{"formula": "Mo4CoP", "sg": "No. 97", "xc": "PET-OMat-S (machine-learned potential)", "V/N [Å³/atom]": 14.0}
{"formula": "ordered Ga0.8Al0.2Sb0.6As0.4", "sg": "No. 44", "xc": "PBEsol", "V/N [Å³/atom]": 26.2}
{"formula": "Rb2AuCuSe2", "sg": "No. 12", "xc": "r²SCAN+D3(BJ)-ATM", "static dielectric constant ε_0": 7.1}
{"formula": "ordered Ge1.5Si1.5C", "sg": "No. 160", "xc": "optB88-vdW", "remark": "doubtful: it includes the strain energy of another functional's geometry", "ΔE_f [eV/atom]": 0.47}
{"formula": "ordered Sc0.25In0.5Al0.25N", "sg": "No. 10", "xc": "PBEsol", "V/N [Å³/atom]": 11.2}
{"formula": "ScHf3Zr2", "sg": "P-62m", "xc": "r2SCAN", "length of lattice vector a [Å]": 5.592, "lattice parameter c [Å]": 5.079, "theoretical density [g/cm3]": 9.209, "⟨d_NN⟩ [Å]": 3.147}
{"formula": "In3P2Sb", "sg": "No. 119", "xc": "r2SCAN", "calculated min. direct gap [eV]": 0.297}
{"formula": "ordered Hf0.5Zr0.5SiAs", "sg": "No. 99", "case": "on the lattice of HfZrGe2As2", "xc": "r2SCAN", "remark": "doubtful", "electronic density of states near the Fermi level (within about 0.2 eV) [states/eV per atom]": 0.331}
{"formula": "TiPSe", "sg": "No. 71", "xc": "r²SCAN+rVV10", "V/N [Å³/atom]": 16.5}
{"formula": "NbN", "sg": "No. 109", "observed": "NbN (δ, cubic, Fm-3m): band gap 0 eV (a metal, no gap)", "xc": "PBEsol", "calculated bandgap energy [eV]": 0.24}
{"formula": "Nb3Co2Cu", "sg": "No. 164", "case": "+2% uniaxial strain along [11-20], other dimensions held", "xc": "MACE-MPA-0 (machine-learned potential)", "E(ε) − E(0) [meV per atom]": 4.696, "uniaxial tensile stress (negative in compression) [GPa]": 5.085}
{"formula": "GeSn4C", "sg": "No. 8", "case": "at 1.5 GPa", "xc": "r2SCAN", "longest Ge–X distance (X = first-shell neighbor) [Å]": 1.975, "volumetric strain [%]": -2.294}
{"formula": "Cu3TaSe2STe", "sg": "Cm", "xc": "r2SCAN", "ΔE_f [eV/atom]": -0.57}
{"formula": "Al3As2Sb", "sg": "No. 44", "xc": "PBEsol+D3", "remark": "doubtful: it includes the strain energy of another functional's geometry", "ΔE_f [eV/atom]": -0.32}
{"formula": "CsSrSb", "sg": "No. 129", "xc": "r2SCAN", "m_e* [m_0]": 0.24}
{"formula": "TaZn3", "sg": "No. 187", "xc": "optB88-vdW", "electronic density of states near the Fermi level (within about 0.2 eV) [states/eV per atom]": 0.529, "average Fermi velocity [10⁵ m/s]": 5.410}
{"formula": "La2NiZnC", "sg": "No. 123", "xc": "r2SCAN", "V/N [Å³/atom]": 21.1}
{"formula": "HgSnCl6", "sg": "No. 148", "xc": "PBEsol", "minimum optical phonon frequency ω_min at the Γ point (imaginary modes negative) [cm⁻¹]": 42.17}
{"formula": "RbKZnSn", "sg": "No. 11", "case": "+3.6% biaxial strain in the (001) plane", "xc": "CHGNet 0.3.0+D3(BJ) (machine-learned potential)", "remark": "doubtful: it relaxed to a cell whose proportions differ from the given one's by over 8%; without LO-TO splitting", "highest optical phonon frequency at Γ [cm⁻¹]": 180}
{"formula": "TiMoRu2", "sg": "Cmcm", "case": "on the lattice of TiTaRu2", "xc": "HISS", "electronic density of states near the Fermi level (within about 0.2 eV) [states/eV per atom]": 0.519}
{"formula": "VFe2Si", "sg": "No. 225", "case": "at 7.5 GPa", "observed": "VFe2Si (Fm-3m) at ambient pressure: volume 11.15 Å³/atom (diffraction)", "xc": "LDA", "V/N [Å³/atom]": 10.2}
{"formula": "KLi2SbS4", "sg": "No. 121", "xc": "SevenNet-0 (machine-learned potential)", "c44 [GPa]": 10.72, "ν (Hill average)": 0.299, "polycrystalline longitudinal sound velocity [km s⁻¹]": 3.636, "shear sound speed (polycrystalline) [km s⁻¹]": 1.946, "θ_D from the mean sound velocity [K]": 222.4}
{"formula": "NbCrCo", "sg": "Imma", "xc": "HSE06", "calculated bandgap energy [eV]": 0.00}
{"formula": "ordered Sn0.5GeSi1.5N4", "sg": "No. 166", "xc": "r2SCAN", "m_e* [m_0]": 0.28}